DFT results

We ran DFT-r2SCAN on Zr2CoGe in P21/m and found that its volume is 17.8 Å³/atom.

When SbTeCl in C2/m is calculated with r²SCAN+D3(BJ), the volume is 31.0 Å³/atom.

When PbSn3Si2 in Imm2 (+2.4% biaxial strain in the (100) plane) is calculated with PET-OMat-S (machine-learned potential), the volume is 32.7 Å³/atom.

When Mo3WGe8 in Immm is calculated with DFT-r2SCAN, the volume is 15.0 Å³/atom.

When IrCrTa2 in P4/mmm is calculated with DFT-r2SCAN, the volume is 15.3 Å³/atom.

When Tl2PdF3Br in Amm2 is calculated with r²SCAN0, the volume is 22.3 Å³/atom.

When ZnPtPdSc in F-43m is calculated with LAK, the volume is 16.6 Å³/atom.

When NbAs2 in C2/m is calculated with optPBE-vdW, the volume is 18.7 Å³/atom. As measured, it has a volume of 18.01 Å³/atom (295 K, diffraction).

We ran DFT-r2SCAN on stannite-type HgCu2GeTe4 and found that its volume is 28.7 Å³/atom.

We ran DFT-r2SCAN on AuKC2 in P4/mmm and found that its volume is 23.5 Å³/atom.

We ran N12 on FeAsTe in P21/c and found that its volume is 16.8 Å³/atom.

When ZnZr5 in P4/mmm is calculated with HISS, the volume is 22.2 Å³/atom.

We ran EAM (force field) on Ni2Cu2Al in I4/mmm (-1% biaxial strain in the (001) plane) and found that its volume is 12.7 Å³/atom.

When ScInAl2N4 in P2/m is calculated with DFT-PBEsol, the volume is 10.1 Å³/atom.

We ran DFT (LDA) on GaAl2B6 in R-3m and found that its volume is 8.6 Å³/atom.

When KHTe in P1 is calculated with DFT-PBEsol, the volume is 28.0 Å³/atom.

When KYTe2 in P-3m1 is calculated with DFT-PBEsol, the volume is 34.8 Å³/atom.

We ran DFT-PBEsol on AgBC4N4 in P-43m and found that its volume is 18.4 Å³/atom.

When Co2C in Pnnm (-2.25% biaxial strain in the (001) plane) is calculated with MS-B86bl, the volume is 8.7 Å³/atom. When unstrained Co2C (Pnnm) is measured, the volume is 9.38 Å³/atom (diffraction).

When LaAgOSe in P4/nmm is calculated with r²SCAN+D3(BJ), the volume is 19.7 Å³/atom.

When 1T-NbTe2 in P-3m1 is calculated with r²SCAN+D3(BJ), the volume is 26.9 Å³/atom. Experimentally, NbTe2 (C2/m) has a volume of 26.20 Å³/atom (diffraction).

When Mg4RbSb3 in P4/mmm (at 2 GPa) is calculated with LC-ωPBE+SOC, the volume is 28.6 Å³/atom.

We ran DFT-r2SCAN on V4Mg2CN in P-3m1 and found that its volume is 13.0 Å³/atom.

When CsK3H4O4 in P1 is calculated with DFT-r2SCAN, the volume is 15.1 Å³/atom.